Relaxed structures from a DFT study of Sc on Cd's site in CdSe (P63mc)

They can include metastable forms and reference structures, such as a clean host or a free molecule. Learned potentials proposed many of the starting structures, and made any amorphous part.

A periodic cell (Cd23ScSe24, charge +1), relaxed in r2SCAN+rVV10:
48
Lattice="8.6326 0 -7.0431 -4.3163 7.476 -7.0431 4.3163 7.476 7.0431" pbc="T T T"
Se 4.312 4.98 -7.917
Se 2.157 8.728 -7.928
Se 6.472 8.725 -7.923
Cd 4.294 2.501 -7.024
Cd 2.155 6.233 -7.037
Cd 6.44 6.245 -7.029
Cd 0.021 9.985 -7.034
Cd 4.314 9.972 -7.031
Cd 8.636 9.962 -7.033
Cd 6.483 13.674 -7.029
Se 8.643 2.489 -4.468
Se 4.316 2.495 -4.385
Se -2.16 6.223 -4.385
Se 2.153 6.238 -4.392
Se 6.473 6.226 -4.396
Se 0.002 9.968 -4.4
Se 4.317 9.968 -4.393
Se 8.631 9.962 -4.388
Se 6.479 13.706 -4.398
Cd 0.006 4.982 -3.551
Cd 6.46 1.236 -3.522
Cd 4.31 4.995 -3.522
Cd 8.629 5.005 -3.507
Cd -2.126 8.704 -3.512
Cd 2.162 8.729 -3.517
Cd 6.47 8.722 -3.519
Cd 0.008 12.456 -3.518
Cd 4.321 12.459 -3.519
Cd 8.629 12.453 -3.517
Se 2.109 1.268 -0.853
Se -0.004 4.937 -0.857
Se 4.314 4.986 -0.88
Se 8.633 4.986 -0.877
Se 2.155 8.712 -0.871
Se 6.48 8.717 -0.873
Se 10.834 8.746 -0.855
Se 0.003 12.454 -0.876
Se 4.318 12.467 -0.874
Sc -0.003 2.498 -0.008
Cd 2.179 6.241 0.024
Cd 6.469 6.229 0.008
Cd 4.318 9.969 -0.008
Cd 2.157 13.675 0.018
Se 4.319 9.965 2.644
Se 2.16 6.222 2.661
Se 6.477 6.225 2.654
Cd 2.158 8.723 3.489
Cd 6.475 8.713 3.496

A periodic cell (Cd47ScSe48, charge +1), relaxed in r2SCAN+rVV10:
96
Lattice="0 0 14.0861 12.9489 7.476 0 0 14.9521 0" pbc="T T T"
Cd 4.343 2.509 0.014
Cd 2.185 6.244 0.022
Cd 6.477 6.229 0.01
Cd 4.316 9.966 0.006
Cd 8.607 9.982 0.02
Cd 2.155 13.671 0.02
Cd 6.471 13.705 0.011
Cd 10.755 13.72 0.018
Cd 8.63 17.445 0.005
Cd 12.947 17.439 0.011
Cd 10.797 21.148 0.017
Se 0.005 2.491 2.569
Se 4.315 2.494 2.648
Se 6.478 6.23 2.65
Se 4.317 9.965 2.649
Se 8.635 17.443 2.648
Se 10.798 21.183 2.649
Se 2.158 6.223 2.654
Se 0.001 9.963 2.651
Se 8.639 9.97 2.652
Se 2.155 13.706 2.652
Se 6.473 13.707 2.651
Se 10.791 13.698 2.651
Cd 4.325 4.986 3.536
Cd 2.159 8.725 3.536
Cd 6.471 8.717 3.535
Cd 10.771 8.708 3.53
Cd 0.001 12.449 3.537
Cd 4.322 12.454 3.535
Cd 8.625 12.464 3.537
Cd 12.947 12.486 3.539
Cd 2.19 16.181 3.535
Cd 6.481 16.196 3.534
Cd 10.79 16.201 3.535
Cd 8.63 19.933 3.534
Se 2.153 1.249 6.164
Se 0 4.972 6.167
Se 4.316 4.98 6.177
Se 8.635 4.984 6.176
Se 2.158 8.719 6.177
Se 6.477 8.72 6.177
Se 10.8 8.726 6.161
Se 0.001 12.46 6.178
Se 4.317 12.459 6.177
Se 8.635 12.458 6.178
Se 6.473 16.197 6.176
Se 10.791 16.194 6.176
Cd 0.002 2.488 7.044
Cd 2.161 6.229 7.046
Cd 6.477 6.228 7.048
Cd 10.792 6.229 7.045
Cd 0 9.965 7.048
Cd 4.318 9.966 7.05
Cd 8.634 9.966 7.044
Cd 2.16 13.703 7.045
Cd 6.475 13.705 7.049
Cd 10.791 13.705 7.049
Cd 4.319 17.443 7.049
Cd 8.633 17.443 7.048
Se 0.003 2.49 9.699
Se 4.314 2.49 9.703
Se 2.159 6.228 9.7
Se 6.479 6.229 9.693
Se 10.792 6.232 9.7
Se 0.001 9.962 9.693
Se 4.318 9.966 9.696
Se 8.635 9.966 9.699
Se 2.159 13.705 9.7
Se 6.473 13.707 9.694
Se 10.794 13.702 9.703
Se 8.634 17.443 9.694
Cd 0.004 4.99 10.532
Cd 10.784 8.719 10.529
Cd 2.165 16.189 10.534
Cd 4.323 4.985 10.559
Cd 2.159 8.724 10.564
Cd 6.472 8.718 10.562
Cd 0 12.451 10.555
Cd 4.321 12.455 10.562
Cd 8.627 12.461 10.557
Cd 6.479 16.196 10.562
Cd 10.79 16.2 10.561
Cd 8.631 19.932 10.562
Se 2.112 1.27 13.233
Se 4.311 4.982 13.206
Se 8.638 4.994 13.21
Se 2.151 8.713 13.212
Se 6.485 8.72 13.211
Se 10.838 8.748 13.23
Se 12.945 12.409 13.233
Se 0.001 12.461 13.202
Se 4.31 12.468 13.211
Se 8.633 12.455 13.204
Se 6.464 16.194 13.21
Se 10.793 16.187 13.21
Sc 0 2.494 14.072

A periodic cell (Cd23ScSe24, charge +1), relaxed in HSE06:
48
Lattice="8.6326 0 -7.0431 -4.3163 7.476 -7.0431 4.3163 7.476 7.0431" pbc="T T T"
Se 4.312 4.98 -7.917
Se 2.157 8.728 -7.928
Se 6.472 8.725 -7.923
Cd 4.294 2.501 -7.024
Cd 2.155 6.233 -7.037
Cd 6.44 6.245 -7.029
Cd 0.021 9.985 -7.034
Cd 4.314 9.972 -7.031
Cd 8.636 9.962 -7.033
Cd 6.483 13.674 -7.029
Se 8.643 2.489 -4.468
Se 4.316 2.495 -4.385
Se -2.16 6.223 -4.385
Se 2.153 6.238 -4.392
Se 6.473 6.226 -4.396
Se 0.002 9.968 -4.4
Se 4.317 9.968 -4.393
Se 8.631 9.962 -4.388
Se 6.479 13.706 -4.398
Cd 0.006 4.982 -3.551
Cd 6.46 1.236 -3.522
Cd 4.31 4.995 -3.522
Cd 8.629 5.005 -3.507
Cd -2.126 8.704 -3.512
Cd 2.162 8.729 -3.517
Cd 6.47 8.722 -3.519
Cd 0.008 12.456 -3.518
Cd 4.321 12.459 -3.519
Cd 8.629 12.453 -3.517
Se 2.109 1.268 -0.853
Se -0.004 4.937 -0.857
Se 4.314 4.986 -0.88
Se 8.633 4.986 -0.877
Se 2.155 8.712 -0.871
Se 6.48 8.717 -0.873
Se 10.834 8.746 -0.855
Se 0.003 12.454 -0.876
Se 4.318 12.467 -0.874
Sc -0.003 2.498 -0.008
Cd 2.179 6.241 0.024
Cd 6.469 6.229 0.008
Cd 4.318 9.969 -0.008
Cd 2.157 13.675 0.018
Se 4.319 9.965 2.644
Se 2.16 6.222 2.661
Se 6.477 6.225 2.654
Cd 2.158 8.723 3.489
Cd 6.475 8.713 3.496

A periodic cell (Cd23ScSe24, net moment 1 μB), relaxed in HSE06:
48
Lattice="8.6326 0 -7.0431 -4.3163 7.476 -7.0431 4.3163 7.476 7.0431" pbc="T T T"
Cd 4.314 4.978 -10.553
Cd 2.146 8.711 -10.562
Se 4.308 4.976 -7.913
Se 2.159 8.725 -7.926
Se 6.474 8.727 -7.923
Cd 4.286 2.499 -7.013
Cd 2.153 6.234 -7.032
Cd 6.436 6.247 -7.031
Cd 0.024 9.98 -7.029
Cd 4.315 9.97 -7.025
Cd 8.637 9.961 -7.026
Cd 6.473 13.673 -7.029
Se 8.639 2.49 -4.483
Se 4.317 2.495 -4.376
Se -2.158 6.226 -4.378
Se 2.156 6.237 -4.387
Se 6.475 6.226 -4.399
Se 0.005 9.969 -4.394
Se 4.319 9.966 -4.388
Se 8.636 9.961 -4.38
Se 6.482 13.704 -4.396
Cd 0.009 4.984 -3.539
Cd 4.312 4.996 -3.513
Cd 8.627 5.001 -3.51
Cd -2.132 8.714 -3.512
Cd 2.162 8.727 -3.508
Cd 6.471 8.72 -3.516
Cd 0.014 12.457 -3.511
Cd 4.325 12.456 -3.513
Se 4.306 4.982 -0.871
Se 8.627 4.983 -0.88
Se 2.152 8.705 -0.864
Se 6.48 8.71 -0.872
Se -0.001 12.453 -0.869
Se 4.317 12.463 -0.87
Se 2.114 1.262 -0.845
Se -0.005 4.936 -0.849
Se 10.836 8.749 -0.84
Sc 0.006 2.498 -0.016
Cd 2.176 6.237 0.043
Cd 6.465 6.225 0.016
Cd 4.317 9.964 -0.007
Cd 2.157 13.667 0.026
Se 4.322 9.965 2.65
Se 2.163 6.228 2.68
Se 6.483 6.227 2.662
Cd 2.163 8.729 3.512
Cd 6.476 8.714 3.51

A periodic cell (Cd23ScSe24, charge +1), relaxed in DD-RSH-CAM:
48
Lattice="8.6326 0 -7.0431 -4.3163 7.476 -7.0431 4.3163 7.476 7.0431" pbc="T T T"
Cd 2.144 8.71 -10.565
Se 4.311 4.979 -7.916
Se 2.155 8.723 -7.93
Se 6.468 8.723 -7.927
Cd 4.287 2.503 -7.023
Cd 2.155 6.232 -7.037
Cd 6.438 6.245 -7.033
Cd 0.023 9.984 -7.035
Cd 4.311 9.968 -7.03
Cd 8.631 9.96 -7.032
Cd 6.477 13.67 -7.033
Se 8.641 2.493 -4.483
Se 4.32 2.499 -4.383
Se -2.159 6.228 -4.383
Se 2.157 6.239 -4.389
Se 6.476 6.229 -4.4
Se 0.004 9.972 -4.401
Se 4.321 9.971 -4.392
Se 8.634 9.963 -4.385
Se 6.483 13.709 -4.399
Cd 0.01 4.984 -3.549
Cd 4.313 4.997 -3.522
Cd 8.628 5.01 -3.514
Cd -2.124 8.71 -3.517
Cd 2.166 8.73 -3.516
Cd 6.473 8.722 -3.518
Cd 0.014 12.458 -3.518
Cd 4.325 12.459 -3.519
Cd 8.63 12.452 -3.517
Se 4.309 4.982 -0.878
Se 8.629 4.983 -0.881
Se 2.15 8.711 -0.87
Se 6.48 8.714 -0.872
Se -0.001 12.453 -0.874
Se 4.313 12.467 -0.872
Se 2.099 1.273 -0.847
Se -0.006 4.921 -0.848
Se 10.839 8.75 -0.849
Sc -0.006 2.49 -0.014
Cd 2.181 6.239 0.022
Cd 6.467 6.226 0.008
Cd 4.316 9.966 -0.01
Cd 2.154 13.671 0.019
Se 4.322 9.967 2.649
Se 2.163 6.225 2.662
Se 6.482 6.229 2.655
Cd 2.161 8.725 3.492
Cd 6.478 8.716 3.496

A periodic cell (Cd23ScSe24, net moment 1 μB), relaxed in DD-RSH-CAM:
48
Lattice="8.6326 0 -7.0431 -4.3163 7.476 -7.0431 4.3163 7.476 7.0431" pbc="T T T"
Cd 4.315 4.977 -10.554
Cd 2.147 8.709 -10.563
Se 4.307 4.975 -7.912
Se 2.157 8.722 -7.928
Se 6.468 8.724 -7.927
Cd 4.281 2.5 -7.013
Cd 2.152 6.232 -7.032
Cd 6.433 6.246 -7.033
Cd 0.025 9.979 -7.03
Cd 4.312 9.968 -7.025
Cd 8.631 9.959 -7.026
Cd 6.469 13.669 -7.032
Se 8.638 2.491 -4.498
Se 4.32 2.499 -4.374
Se -2.156 6.23 -4.376
Se 2.159 6.239 -4.386
Se 6.476 6.229 -4.4
Se 0.007 9.973 -4.395
Se 4.322 9.97 -4.387
Se 8.639 9.963 -4.379
Se 6.485 13.707 -4.398
Cd 0.013 4.985 -3.541
Cd 4.315 4.999 -3.512
Cd 8.628 5.005 -3.516
Cd -2.129 8.718 -3.517
Cd 2.165 8.729 -3.507
Cd 6.475 8.722 -3.514
Cd 0.019 12.459 -3.509
Cd 4.33 12.458 -3.511
Se 4.301 4.979 -0.869
Se 8.623 4.979 -0.884
Se 2.147 8.704 -0.861
Se 6.479 8.707 -0.869
Se -0.003 12.452 -0.866
Se 4.313 12.461 -0.866
Se 2.102 1.267 -0.839
Se -0.007 4.921 -0.843
Se 10.842 8.754 -0.833
Sc 0.002 2.493 -0.025
Cd 2.176 6.236 0.042
Cd 6.463 6.221 0.016
Cd 4.316 9.96 -0.005
Cd 2.154 13.664 0.027
Se 2.166 6.231 2.681
Se 6.488 6.23 2.663
Se 4.325 9.968 2.654
Cd 2.167 8.732 3.513
Cd 6.479 8.716 3.508
